Compound, Space group, System, experiment, Method, Remark, Result
Mg2Cd4TeSSe4, C2/m, -, -, r2SCAN meta-GGA, -, lattice parameter a 6.942 angstrom; lattice parameter b 12.02 angstrom; lattice constant c 6.919 angstrom; density ρ 5.941 g/cm3; average distance from each atom to its closest neighbor 2.747 angstrom; angle β between the conventional lattice vectors a and c 109.4 deg
CsSnH, Ama2, +2.25% shear strain between [010] and [100], -, PET-MAD-S 1.6 (machine-learned potential), without LO-TO splitting, highest-frequency Γ mode without LO–TO splitting 1593 1/cm
tetragonal Fe5Ni, "P4/mmm, No. 123", "+3% uniaxial deformation along [001], cell otherwise fixed", -, HISS, "not the ground state; doubtful: the cells may be in different spin or electronic states, so their differences needn't come from the stated change", magnetization M 2.67 μ_B/atom
rhombohedral Hg2Mg2Se3Te, "R3m, No. 160", (11-20) in-plane biaxial strain of +2%, -, r2SCAN meta-GGA, -, lowest zone-center optical phonon frequency (negative if imaginary) 19.30 1/cm
zinc-blende GaN, -, under uniaxial strain of -3% in the [111] direction, unstrained GaN (P63mc): volume 11.52 Å³/atom (diffraction), MS-B86bl, -, atomic volume 11.3 A^3/atom
tetragonal GaMoNi2, "P4/mmm, No. 123", -, -, MACE-MPA-0 (machine-learned potential), -, elastic stiffness c44 119.8 GPa; ν (Hill average) 0.345; polycrystalline longitudinal sound velocity 5.766 km/s; S-wave velocity of the polycrystalline material 2.807 km/s; Debye temperature derived from elastic moduli 402.0 K
Nb3MoS8, R3m, "+3% biaxial strain in the (0001) plane, other dimensions held", -, r2SCAN+D3(BJ), without LO-TO splitting, highest-frequency Γ mode without LO–TO splitting 389 1/cm
rhombohedral O3SbY, "R3m, No. 160", -, -, r2SCAN meta-GGA, -, E_form -2.66 eV atom⁻¹
monoclinic Mg2PbS4Sn, "P2/m, No. 10", -, -, DFT-LDA, doubtful: it includes the strain energy of another functional's geometry, E_form -1.02 eV atom⁻¹
Ga2S5, C2/m, -, -, MACE-MPA-0+D3(BJ) (machine-learned potential), -, bulk modulus B0 30 GPa
WRuNi2, I-4m2, -, -, DFT-LDA, -, "near-Fermi-level density of states (DOS, window half-width ≈ 0.2 eV) 0.888 states/eV per atom; average Fermi velocity 2.813 10⁵ m/s"
orthorhombic Al2As2GaN, "Imm2, No. 44", -, -, r2SCAN meta-GGA, -, atomic volume 18.1 A^3/atom
cubic H6K2Pd, "Fm-3m, No. 225", -, -, r2SCAN+SOC, -, calculated energy band gap 3.69 eV
orthorhombic Pd5Tl, "Cmmm, No. 65", -, -, HSE06 hybrid DFT, without LO-TO splitting, highest-frequency Γ mode without LO–TO splitting 189 1/cm
NiWO4, P2/c, "+1.5% biaxial strain in the (010) plane, other dimensions held", -, HSE06 hybrid DFT, not the ground state, lowest zone-center optical phonon frequency (negative if imaginary) 87.92 1/cm
rhombohedral Ge4Sn, "R3m, No. 160", under uniaxial strain of +1.6% in the [0001] direction, -, PET-OMat-S (machine-learned potential), -, atomic volume 26.7 A^3/atom